Computed values

[optB88-vdW] baryte (BaSO4): bulk modulus B0 = 60 GPa [observed: bulk modulus 58.9 GPa (barite, isotropic polycrystalline average)]
[HSE06+D3] spinel-type K2Hg(CN)4: orientation-averaged shear modulus G = 2.51 GPa, E (polycrystalline average) = 7.20 GPa, Poisson's ratio of a randomly oriented polycrystal = 0.434, C11 = 23.5 GPa, C12 = 15.5 GPa, C13 = 15.5 GPa
[rev-vdW-DF2] Mn3B4 (Immm): unit-cell parameter a = 2.944 Å, b lattice parameter = 2.969 Å, cell length c = 12.610 Å [observed: a = 2.96, b = 3.032, c = 12.86 Å (diffraction, on the paper's own axes)]
[r2SCAN] magnesite (MgCO3) (R-3c): formation energy per atom = -2.21 eV atom⁻¹ [observed: formation enthalpy -266 kcal/mol (298 K)]
[r2SCAN, corrected for spin-orbit coupling] Heusler Rh2MnSn (Fm-3m): formation energy per atom = -0.59 eV atom⁻¹
[rev-vdW-DF2] MoSi2-type OsAl2: unit-cell parameter a = 3.174 Å, cell length c = 8.307 Å [observed: a = 3.162, c = 8.302 Å (MoSi2 type)]
[PBE0] chalcopyrite CdSnP2 (I-42d): total (electronic + ionic) dielectric constant = 12.1 [observed: static permittivity 11.8 (chalcopyrite, 300 K, unpolarized, infrared)]
[vdW-DF-cx] B20 PtAl (P213): formation energy per atom = -1.04 eV atom⁻¹ [observed: formation enthalpy -199.9 kJ/mol (quoted from the de Boer and Pretorius compilations)]
[PBEsol] wulfenite (PbMoO4) (I41/a): highest Γ-point phonon frequency including LO-TO splitting = 877 cm-1
[vdW-DF-cx] β-LiGaO2: formation energy per atom = -2.09 eV atom⁻¹
[revPBE] hexagonal PtPb: formation energy per atom = -0.22 eV atom⁻¹ [observed: formation enthalpy -69.39 kJ/mol (high-temperature direct synthesis calorimetry)]
[B3LYP] CeMoO4Cl (Pc): calculated energy gap = 3.29 eV
[rVV10] Na2MnGe2Se6 (I4/mcm): average volume per atom = 26.7 Å^3/atom [observed: volume 26.19 Å³/atom (153 K, diffraction)]
[r2SCAN] antifluorite K2Te: unit-cell parameter a = 8.182 Å [observed: a = 8.168 Å (antifluorite)]
[PBEsol] La2O2(SO4) (C2/c): formation energy per atom = -2.81 eV atom⁻¹
[r2SCAN+D3] Cr2AlC MAX phase: speed of sound for longitudinal waves = 8.18 km/s, transverse elastic wave velocity = 5.10 km/s, Debye temp. = 750 K [observed: longitudinal speed of sound 8000 m/s, or 8 km/s (approximate, from two later studies), transverse speed of sound 4.45 km/s (polycrystal, ultrasonic speeds of sound), Debye temperature 644 K (polycrystal, from elastic constants, ultrasonic speeds of sound)]
[BEEF-vdW] MgCu2-type HfMo2: formation energy per atom = -0.15 eV atom⁻¹ [observed: formation enthalpy -19.2 kJ/mol, or -0.06633 eV/atom (powder, high-temperature direct synthesis calorimetry)]
[BEEF-vdW, with its ensemble's spread] zinc-blende InP: formation energy per atom = -0.23 eV atom⁻¹ [observed: formation enthalpy -88.7 kJ/mol (298 K)]
[AFQMC] dolomite CaMg(CO3)2 (R-3), on the r2SCAN structure: binding energy per atom relative to free atoms = 5.84 eV atom⁻¹
[PBEsol] rock-salt RbCl: orientation-averaged shear modulus G = 8.38 GPa, E (polycrystalline average) = 21.5 GPa, Poisson's ratio of a randomly oriented polycrystal = 0.283, C11 = 38.8 GPa, C12 = 5.4 GPa, C13 = 5.4 GPa [observed: shear modulus 7.61 GPa (rock salt, 298 K, Hill average from single-crystal stiffnesses, ultrasonic pulse), Young's modulus 21 GPa (cubic, polycrystal, 293 K), Poisson's ratio 0.299 (rock salt, 298 K, Hill average from single-crystal stiffnesses, ultrasonic pulse), C11 36.1 GPa (cubic, 298 K), C12 6.2 GPa (cubic, 298 K)]
[MS2] B19 TiPt (Pmma): average volume per atom = 15.2 Å^3/atom [observed: TiPt (Pm-3m): volume 16.26 Å³/atom (diffraction)]
[BLYP] PdTe2 (P-3m1): average volume per atom = 28.4 Å^3/atom [observed: volume 23.90 Å³/atom (113 K, diffraction)]
[vdW-DF2] CsVO3 (Pbcm): unit-cell parameter a = 5.618 Å, b lattice parameter = 12.423 Å, cell length c = 5.887 Å [observed: a = 5.393, b = 12.249, c = 5.786 Å (diffraction, on the paper's own axes)]
[PET-OMat (a learned potential that was trained on PBE), at its own relaxed structure and not DFT's] vysotskite (PdS) (P4_2/m): average volume per atom = 17.7 Å^3/atom [observed: volume 17.07 Å³/atom (diffraction)]
[RPBE] ordered In0.5Al0.5P (I-42d): unit-cell parameter a = 5.776 Å, cell length c = 11.494 Å
[r2SCAN] Cu3Au-type HfRh3: speed of sound for longitudinal waves = 5.50 km/s, transverse elastic wave velocity = 3.05 km/s, Debye temp. = 408 K [observed: Debye temperature 400 K (Cu3Au type, calorimetric, annealed 3 h at 1700 °C, low-temperature specific heat)]
[optB86b-vdW] GdRh (Pm-3m): unit-cell parameter a = 3.430 Å [observed: a = 3.44 Å (CsCl type)]
[BLYP] Bi2Ge3O9 (P63/m): orientation-averaged shear modulus G = 25.8 GPa, E (polycrystalline average) = 60.6 GPa, Poisson's ratio of a randomly oriented polycrystal = 0.173, C11 = 75.2 GPa, C12 = 6.7 GPa, C13 = 15.8 GPa
[PBEsol] alpha-BiB3O6: C33 = 123 GPa, C44 = 7.6 GPa, C66 = 66.2 GPa
[r2SCAN+rVV10] Cu2MnAl Heusler alloy: spin magnetic moment μS on the manganese atom = 3.71 μB [observed: ordered moment 3.7 μB (for Mn, 77 K, neutron diffraction)]
[MS2] BiCuOSe (P4/nmm): average volume per atom = 16.9 Å^3/atom
[PBE] CdO (Fm-3m): average volume per atom = 13.6 Å^3/atom [observed: volume 12.94 Å³/atom (diffraction)]